Simulation summary

| Crystal | Space group | Method | Remark | Average volume per atom [Å³ per atom] | lab value |
|---|---|---|---|---|---|
| Ba6Pt2Au | P-31m, no. 162 | r2SCAN | - | 47.6 | - |
| MnGa3 | P42/mnm | PBEsol | - | 15.9 | - |
| VZn3Ga3 | R-3m | HSE06 | - | 15.9 | - |
| NbAuSe2 | P63/mmc | r2SCAN | - | 21.4 | - |
| Hg3Mg6SeS5Te3 | P31m, no. 157 | HSE06 | - | 27.2 | - |
| BaPdAg2Ga4 | R-3m | r2SCAN+D3(BJ)-ATM | - | 20.4 | - |
| Sn5BiSb4 | I4/mmm, no. 139 | PET-OMat-S (machine-learned potential) | - | 30.1 | - |
| wolframite-type GaNbO4 | - | OFR2 | - | 10.6 | GaNbO4 (C2): volume = 12.59 Å³/atom (diffraction) |
| Rb2Cu2Mn2TeS3 | C2 | HSE06 | not the ground state | 24.5 | - |
| BaTiO3 | C2/m, no. 12 | rigid-ion Morse (force field) | - | 17.0 | BaTiO3 (R3m): volume = 12.84 Å³/atom (diffraction) |
| MgPt8 | I4/mmm | PET-OMAD-S (machine-learned potential) | - | 14.9 | - |
| Ti8Ta6Al | R-3, no. 148 | PET-MAD-S 1.6 (machine-learned potential) | - | 17.5 | - |
| Ni3Co4Ru | P4/mmm, no. 123 | PBEsol | - | 10.7 | - |
| CuGaSnSiO6 | R3 | PBEsol | - | 10.2 | - |
| AuSn3Sb | P21/c | r2SCAN | - | 28.0 | - |
| CoPtNi3 | I4mm | MACE-MPA-0 (machine-learned potential) | - | 12.1 | - |
| In3GaAl2N6 | C2, no. 5 | r2SCAN | - | 12.9 | - |
| In5GaSe6 | Cm, no. 8 | HSE06+D3 | - | 29.3 | - |
| RhIr3 | Fmmm | SCAN+rVV10 | - | 13.5 | - |
| SrLaCuSe3 | P21/m, no. 11 | HSE06 | - | 27.7 | - |
| ZrNb2N | P4/nmm, no. 129 | PET-OMat-S (machine-learned potential) | - | 15.6 | - |
| HfZrTiNi4As3P | Pm | PBEsol | - | 14.8 | - |
| HfZr2NbN4 | R-3m, no. 166 | PBEsol | - | 11.4 | - |
| Sr2Ni6Sn | C2/m, no. 12 | BLYP | - | 17.8 | - |